Computed values

| crystal | symmetry | system | functional | result | measured |
|---|---|---|---|---|---|
| InNbO₃(210) surface | Fd3̄m | alternative termination | r2SCAN | surface energy σ 0.60 J m-2 | - |
| CaPdIn4 | Cmcm | - | G0W0@r2SCAN | excited-electron lifetime at 2 eV from one-shot GW 14.1 fs; electron IMFP at 2 eV (G0W0) 7.3 nm; electron IMFP at 5 eV (G0W0) 0.9 nm; hot-hole lifetime at 2 eV (G0W0) 7.7 fs; inelastic scattering length of holes at 2 eV in the G0W0 approximation 4.1 nm | - |
| La2CuIrO6 | P21/c | - | r2SCAN | largest atomic magnetic moment 0.58 μ_B; magnetic polarization J 0.19 T; magnitude of the spin polarisation P at the Fermi energy 100 %; energy gain of the FM state over the most stable alternative spin configuration 7 meV per magnetic atom | La2CuIrO6 (triclinic double perovskite, P-1): ordered moment 0.69 μB (for Cu, 1.6 K, neutron powder diffraction) |
| Hf2Se3 | Cc | (110) surface | r2SCAN | surface energy σ 0.69 J m-2 | - |
| YIr₂B₂C | I4/mmm | - | r2SCAN | spin polarization of the current (negative for minority spin) 0.00 %; lowest plasma frequency ωp along any direction 4.28 eV; max. eigenvalue of the ωp tensor 5.55 eV; ρλ figure of merit 12.5 10⁻¹⁶ Ω m²; ρ × λ (best axis) 11.3 10⁻¹⁶ Ω m²; ρλ along the worst axis 15.8 10⁻¹⁶ Ω m² | - |
| LaCoTeO₆ | P3̄1c | - | r2SCAN+U | bulk modulus B0 155 GPa | - |
| CdZnAlSbTe₂ | Cm | - | r2SCAN | shear modulus μ 22 GPa; Young's modulus of elasticity 58 GPa | - |
| Sr₂AmTiO₆ | P4/mmm | - | HSE06 | calculated Eg^dir 2.67 eV | - |